{"formula": "α-potassium bifluoride", "sg": "I4/mcm", "case": "uniaxial strain ε = +1.5% along [110]", "experimental value": "unstrained KHF2 (I4/mcm): a = 5.67, c = 6.81 Å (diffraction); unstrained KHF2 (tetragonal, I4/mcm): density = 2.37 g/cm³ (298 K)", "xc": "GGA-PBEsol", "cell parameter a [Å]": 5.656, "c [Å]": 6.719, "ρ [g/cc]": 2.414, "mean NN distance [Å]": 1.546, "shortest center-to-vertex distance in the H coordination polyhedron [Å]": 1.147, "d_max from H to its first coordination shell [Å]": 1.149}
{"formula": "β-gallium oxide", "sg": "C2/m", "experimental value": "a = 12.2 Å (beta (monoclinic), 300 K, on the paper's own axes), density = 5.88 g/cm³ (β, X-ray density)", "xc": "GGA-PBEsol", "cell parameter a [Å]": 12.28, "cell parameter along the b axis [Å]": 3.047, "c [Å]": 5.810, "ρ [g/cc]": 5.895, "mean NN distance [Å]": 1.867, "β (conventional cell) [°]": 103.7}
{"formula": "B4CrY", "sg": "Pbam", "experimental value": "a = 5.942, b = 11.483, c = 3.464 Å (single crystal, 294 K, single-crystal X-ray diffraction, on the paper's own axes)", "xc": "GGA-PBE", "cell parameter a [Å]": 5.934, "cell parameter along the b axis [Å]": 11.47, "c [Å]": 3.441}
{"formula": "Sc2TaNbO8", "sg": "I-4", "case": "-2% biaxial strain in the (001) plane", "xc": "r2SCAN meta-GGA", "cell parameter a [Å]": 4.895, "c [Å]": 10.62, "ρ [g/cc]": 6.420, "mean NN distance [Å]": 1.917, "shortest center-to-vertex distance in the Ta coordination polyhedron [Å]": 1.882, "d_max from Ta to its first coordination shell [Å]": 1.882}
{"formula": "O4SiTe", "sg": "Cmmm", "xc": "GGA-PBEsol", "cell parameter a [Å]": 6.660, "cell parameter along the b axis [Å]": 6.687, "c [Å]": 2.951, "ρ [g/cc]": 5.551, "mean NN distance [Å]": 1.866}
{"formula": "GeNi2Pt2Si3", "sg": "Pm", "case": "(100) in-plane biaxial strain of -0.8%", "xc": "GGA-PBE", "cell parameter a [Å]": 5.426, "cell parameter along the b axis [Å]": 3.503, "c [Å]": 5.932, "ρ [g/cc]": 9.783, "mean NN distance [Å]": 2.366, "shortest center-to-vertex distance in the Ni coordination polyhedron [Å]": 2.302}
{"formula": "Ge2Si5", "sg": "Cm", "xc": "GGA-PBEsol", "cell parameter a [Å]": 16.95, "cell parameter along the b axis [Å]": 3.900, "c [Å]": 9.527, "ρ [g/cc]": 3.248, "mean NN distance [Å]": 2.365, "β (conventional cell) [°]": 112.0}
{"formula": "HfZr2NbO8", "sg": "P-4m2", "xc": "GGA-PBEsol", "cell parameter a [Å]": 3.565, "c [Å]": 10.22, "ρ [g/cc]": 7.438, "mean NN distance [Å]": 2.062, "shortest center-to-vertex distance in the Zr coordination polyhedron [Å]": 2.071, "d_max from Zr to its first coordination shell [Å]": 2.073}